Calculated properties

Crystal, Space group, Case, Theory, Remark, Result, experiment
w-AlN, -, (0001)-plane biaxial strain: +1.5%, SevenNet-l3i5 (machine-learned potential), -, atomic volume 10.8 Å^3/atom, unstrained AlN (P63mc): volume 10.43 Å³/atom (diffraction)
LaCoO3, "Imma, orthorhombic", (010)-plane biaxial strain: -4.5%, r2SCAN, -, net magnetization 0.30 μB per atom, "LaCoO3 (phase not stated): saturation moment per atom 0.12 μB (10 K, tensile-strained epitaxial film on LSAT(110), magnetization curve)"
TiIrSi4, "R-3m, rhombohedral", lattice fixed to that of TiNiSi4, PBEsol, -, mean distance to the closest neighbouring atom 2.423 Å; average distance from the Ir site to its 8 nearest neighbors 2.415 Å, -
thortveitite-type Mn2P2O7, "C2/m, monoclinic", (100)-plane biaxial strain: +0.5%, SevenNet-0 (machine-learned potential), -, E(ε) − E(0) 0.316 meV/atom; direction-averaged in-plane stress σip (positive for tension) 0.849 GPa, -
antifluorite K2Se, Fm-3m, -, HSE06@PBE, -, calculated minimum vertical band gap 3.071 eV, -
ZnGeO2, P4/nmm, -, r2SCAN, doubtful: it includes the strain energy of another functional's geometry, E_f -1.10 eV atom⁻¹, -
Li2SbNbO6, "R-3, rhombohedral", -, MACE-MPA-0+D3(BJ) (machine-learned potential), -, Hill shear modulus 93.56 GPa; VRH-averaged elastic modulus E 230.0 GPa; elastic stiffness c11 265.4 GPa; elastic stiffness c12 63.44 GPa; elastic stiffness c13 93.90 GPa; elastic stiffness c33 240.7 GPa, -
cubic CeO2, -, (001)-plane biaxial strain: -0.5%, HSE06, -, calculated bandgap energy 3.61 eV, unstrained CeO2 (Fm-3m): band gap 3.2 eV (bulk)
TaNb2VC3, R3m, -, PBE, -, a-axis length 3.107 Å; unit cell dimension c 29.89 Å; mass per unit volume 9.044 g/cm^3; mean distance to the closest neighbouring atom 2.157 Å, -
ordered In0.5Ga0.5P, "P3m1, trigonal", -, r2SCAN+rVV10, -, atomic volume 22.7 Å^3/atom, -
Rb4VS4, "P-43m, cubic", -, PBE, -, density of states N(E) averaged over approximately EF ± 0.2 eV 0.582 states/eV per atom; electron spin polarization in an energy window around EF 100 %; largest atomic spin magnetic moment 0.957 μ_B, -
SiSSe, P3m1, -, PBEsol0, -, calculated bandgap energy 2.04 eV, -
Sc2TiSiO7, "Cm, monoclinic", (001)-plane biaxial strain: -1.2%, rigid-ion Morse (force field), -, atomic volume 12.3 Å^3/atom, -
NiFe, "Pm-3m, cubic", -, MACE-MPA-0 (machine-learned potential), without LO-TO splitting, ω_max(Γ) 199 cm^-1, -
ZrPCl, "P3m1, trigonal", (0001)-plane biaxial strain: +1.6%, HSE06@PBE, -, calculated minimum vertical band gap 2.804 eV, -
BiRuO3, "Pm-3m, cubic", -, PBEsol, -, atomic volume 12.1 Å^3/atom, -
β-Si3N4, -, uniaxially strained by +2.4% along [1-100], HSE06@PBE, -, calculated minimum vertical band gap 6.074 eV, "unstrained Si3N4 (γ, spinel, Fd-3m): band gap 5.05 eV (direct)"
GeSc2Se2Te2, "I-4m2, tetragonal", "(001)-plane biaxial strain: -3.6%, cell clamped out of plane", TASK, -, hole conductivity effective mass (directional harmonic mean) 0.137 m₀, -
Ni2GaBi, Pmn21, -1.5% uniaxial strain along [001], PW91, -, density of states N(E) averaged over approximately EF ± 0.2 eV 0.607 states/eV per atom, -
KAgO, F-43m, -, HSE06, -, calculated bandgap energy 0.90 eV, -
HfNbC2, P4/mmm, "+4.5% biaxial strain in the (001) plane, other dimensions held", PBE, -, density of states N(E) averaged over approximately EF ± 0.2 eV 0.311 states/eV per atom; mean Fermi velocity ⟨vF⟩ 6.892 10⁵ m/s; E(ε) − E(0) 90.42 meV/atom; direction-averaged in-plane stress σip (positive for tension) 24.04 GPa, -
W2BSi, "P-6m2, hexagonal", lattice fixed to that of W2CSi, PBEsol, -, bulk modulus B0 310 GPa, -
Si3C, "R3m, rhombohedral", -, LDA, -, density of states N(E) averaged over approximately EF ± 0.2 eV 0.200 states/eV per atom; mean Fermi velocity ⟨vF⟩ 7.797 10⁵ m/s, -
AlBSb2, P3m1, -, r2SCAN+rVV10, -, E_f 0.26 eV atom⁻¹, -